Task: estimate the DFT-PBEsol result for NiPt3 [P4/mmm] (remark: not the ground state).
Answer: net magnetization 0.3 μ_B/atom

Task: estimate the DFT-r2SCAN result for BaEuCu2Se2F2 [P4mm, no. 99] ((001)-plane biaxial strain: -1%).
Answer: net magnetization 0.9 μ_B/atom

As measured, FeSn2 (I4/mcm) has a volume of 18.97 Å³/atom (diffraction).
Task: estimate the DFT-PBEsol result for FeSn2 [Fddd, no. 70] (spin polarization neglected).
Answer: volume 18 Å³/atom

Task: estimate the DFT-PBEsol result for Ta2TiO6 [C2/m, no. 12] (C2/m configuration, 33% heteroatomic pairs).
Answer: net magnetization 0.0 μ_B/atom

Q: What does SevenNet-l3i5 (machine-learned potential) give for Ir8Ag [I4/mmm, no. 139] (remark: without LO-TO splitting)?
A: The highest optical phonon frequency at Γ is 187 cm-1.

Task: estimate the MACE-MPA-0 (machine-learned potential) result for Al5RhPt2 [P3m1, no. 156].
Answer: elastic constant C44 17.16 GPa, isotropic Poisson ratio (VRH) 0.381, polycrystalline longitudinal elastic wave velocity vl 4.264 km/s, isotropic aggregate VS 1.870 km/s and ΘD (elastic) 253.2 K

Q: What does DFT-PBEsol give for Cs2KRhF6 [Fm-3m, no. 225]?
A: The calculated lowest direct bandgap is 2.070 eV.

Task: estimate the DFT (LDA) result for Pb6S3SeTe2 [Cm, no. 8] (remark: doubtful: it includes the strain energy of another functional's geometry).
Answer: formation energy -0.4 eV atom⁻¹

Q: What does DFT-r2SCAN give for Pb4SSeTe2 [P4/mmm, no. 123]?
A: The average electron effective mass is 0.17 m_0.

Q: What does DFT-r2SCAN give for SrAlBi2 [P4/mmm, no. 123]?
A: The theoretical density is 7.473 g/cc, the average nearest-neighbor distance ⟨dNN⟩ is 3.452 Å, the lattice parameter along the a axis is 4.969 Å, the unit-cell edge length c is 4.793 Å and the average Al-site bond length (12 nearest neighbors) is 3.472 Å.

Q: What does AM05 give for Hf2Mn [I4/mmm, no. 139] (cell parameters taken from Ta2Mn)?
A: The electronic density of states near the Fermi level (within about 0.2 eV) is 1.222 states/eV per atom and the average band velocity magnitude at EF is 2.867 10⁵ m/s.

Q: What does vdW-DF3-opt1 give for Ir6GaAl5 [Cmmm] (on the lattice of Co6GaAl5)?
A: The electronic density of states near the Fermi level (within about 0.4 eV) is 0.247 states/eV per atom.

Task: estimate the SevenNet-l3i5 (machine-learned potential) result for Sc6SnGeO4 [C2/m, no. 12] (remark: without LO-TO splitting).
Answer: highest optical phonon frequency at Γ 372 cm-1

Task: estimate the DFT-HSE06 result for CaMn2P2 [I4/mmm, no. 139] ((001)-plane biaxial strain: -0.5%).
Answer: net magnetization 0.7 μ_B/atom

Task: estimate the DFT-HSE06 result for Ba2TiSnS6 [P4mm] (-0.8% biaxial strain in the (001) plane).
Answer: calculated VBM–CBM gap 0.6 eV

Task: estimate the DFT-PBEsol result for Ru2PtPdNi4 [Pmm2, no. 25] ((010)-plane biaxial strain: +1%).
Answer: volume 12 Å³/atom

Q: What does HSE06+D3(BJ) give for IrOBr [Pmmn]?
A: The calculated VBM–CBM gap is 1.6 eV.

Experiment gives S (Pnnm) a = 4.725, b = 9.104, c = 14.532 Å (diffraction, on the paper's own axes). Experiment gives unstrained S (cyclododecasulfur (S12), orthorhombic, Pnnm) a density of 2.04 g/cm³ (single crystal).
Q: What does r2SCAN+D3(BJ) give for S [Pnnm, no. 58] ((001)-plane biaxial strain: -1.5%)?
A: The lattice parameter along the a axis is 4.558 Å, the b is 8.973 Å, the unit-cell edge length c is 14.66 Å, the theoretical density is 2.130 g/cc, the average nearest-neighbor distance ⟨dNN⟩ is 2.048 Å and the shortest S–X distance (X in the first shell) is 2.047 Å.

Task: estimate the MACE-MPA-0 (machine-learned potential) result for NbNi2Al5 [I4/mmm].
Answer: lowest zone-centre optic mode frequency (negative when imaginary) 136.6 cm-1

Q: What does MACE-MPA-0 (machine-learned potential) give for Li2CsAsI6 [R-3]?
A: The B0 is 8 GPa.

In the lab, unstrained V2O3 (phase not stated) shows a band gap of 0.6 eV (approximate, insulating phase below about 150 K).
Task: estimate the DFT-HSE06 result for corundum-type V2O3 [R-3c, no. 167] (+2% uniaxial strain parallel to [11-20]) (remark: doubtful).
Answer: calculated VBM–CBM gap 0.7 eV

Q: What does DFT-r2SCAN give for Sc4Bi3S [Cmmm, no. 65]?
A: The volume is 25 Å³/atom.

Q: What does TPSS give for C20H16 [P-1] (at 3 GPa)?
A: The calculated lowest direct bandgap is 2.855 eV.

Task: estimate the rev-vdW-DF2 result for HfSn4Se10 [P-3m1, no. 164] ((0001)-plane biaxial strain: -1%).
Answer: volume 26 Å³/atom